First-principles data

Crystal; Space group; Case; Theory; Result; experiment
Bi2Mo3O12; P21/c; -; PBE0; ε_inf 4.39; -
rock-salt strontium sulphide; No. 225; -; r2SCAN; cell volume per atom 28 Å³/atom; volume 27.26 Å³/atom (diffraction)
Tl3VS4; I-43m; on the r2SCAN+rVV10 structure; mTASK; theoretical E_g 2.5 eV; optical gap 1.8 eV (optical transmittance edge)
PbB4O7; Pmn21; -; r2SCAN; "unit-cell edge length a 10.854 Å; b-axis lattice constant 4.461 Å; c lattice constant 4.250 Å"; a = 10.86, b = 4.463, c = 4.251 Å (293 K, diffraction, on the paper's own axes)
BaCu2GeS4; No. 152; -; PBEsol; E_f -0.9 eV atom⁻¹; -
GaMnNi2; No. 225; -; LDA; "Ni spin moment 0.35 Bohr magnetons; Mn spin moment 3.01 Bohr magnetons"; ordered moment 0.24 μB (L2_1, for Ni, extrapolated to 0 K, polarised neutron scattering), ordered moment 2.74 μB (L2_1, for Mn, extrapolated to 0 K by fit, polarised neutron scattering)
Fe4O5; No. 63; -; optB88-vdW; "Fe spin moment 3.39 Bohr magnetons; O spin moment 0.15 Bohr magnetons"; -
In2O16Rb2Te6; No. 2; -; r2SCAN+D4; E_f -1.4 eV atom⁻¹; -